DFT results

- tetragonal zirconium(IV) oxide, under biaxial strain of -4.5% in the (100) plane: PET-MAD-S 1.6 (machine-learned potential) atomic volume 10.6 A^3/atom [measured: unstrained ZrO2 (P42/nmc): volume 11.13 Å³/atom (diffraction)]
- Ge2Si3 (Cm), -3% biaxial strain in the (010) plane: DFT-PBEsol atomic volume 20.3 A^3/atom
- Be₃HgS₂Se₂ (R3m): DFT-PBE average electron effective mass 0.22 m0
- wurtzite aluminum monophosphide (P6₃mc): DFT-r2SCAN calculated band gap 2.30 eV [measured: AlP (F-43m): band gap 2.45 eV (300 K)]
- Mo4AlSe8 (F-43m): MACE-MPA-0 (machine-learned potential) incompressibility 83 GPa
- Eu3In4Ge (I4/mcm): PBE+U atomic volume 30.0 A^3/atom
- ruthenium diselenide (P3̄m1): r²SCAN+D3(BJ)-ATM incompressibility 62 GPa
- Au₂VCS (P6̄m2): DFT-PBE electronic density of states near the Fermi level (within about 0.2 eV) 0.806 states/eV per atom
- SnGe3S4 (Cmmm): DFT-PBE enthalpy of formation -0.26 eV atom⁻¹
- ZrSi₃C₂Ge₂ (P3m1), at 6 gigapascals: rSCAN electronic density of states near the Fermi level (within about 0.2 eV) 0.386 states/eV per atom
- indium gallium antimonide InGa₂Sb₃ (P3m1): DFT (LDA) enthalpy of formation -0.12 eV atom⁻¹
- gallium monophosphide (R3̄m): GFN1-xTB (tight binding) atomic volume 23.5 A^3/atom [measured: GaP (F-43m): volume 20.24 Å³/atom (diffraction)]